Compound; Space group; System; experiment; Method; Volume per atom [Å³ per atom]
AlCu2Ni; P2/m; biaxial ε_∥ = +3.6%, (010) plane; -; optB88-vdW; 12.6
ordered YSc0.5Al0.5N2; Cm; -; -; DFT (r2SCAN); 12.6
HfO5W; Pm; -; -; DFT (r2SCAN); 13.6
AgAu; P-6m2; -; -; WC; 17.2
O10Si2Zr3; I4/mmm; pressurized to 1.5 GPa; -; PET-OMat-S (machine-learned potential); 10.0
ordered GeHf0.5Ti0.5O4; Immm; -; -; MACE-MPA-0 (machine-learned potential); 10.7
InTe4V; P2_1/m; nonmagnetic calculation; -; DFT (LDA); 26.6
VW; Cmmm; biaxial ε_∥ = +1%, (001) plane; -; DFT (PBEsol); 14.5
SrZrO3; Pnma; -; volume = 13.79 Å³/atom (diffraction); MACE-MPA-0 (machine-learned potential); 14.4
OSb; Pm-3m; -; -; AM05; 17.0
rhombohedral NaNbO3; R3c; -; volume = 11.93 Å³/atom (84 K, diffraction); DFT (LDA); 11.5
PbTi3; P6_3/mmc; biaxial ε_∥ = +3.6%, (0001) plane; -; EAM (force field); 23.0
MgSnN2; P3m1; -; -; WC; 14.0
CS2Zr2; I4/mmm; -; -; PBE+D3(BJ); 19.8
LiAlO2; R-3m; -; LiAlO2 (P41212): volume = 10.43 Å³/atom (345 K, diffraction); DFT (PBE); 10.0
Li3Al2Bi2; C2/m; -; -; DFT (PBEsol); 22.9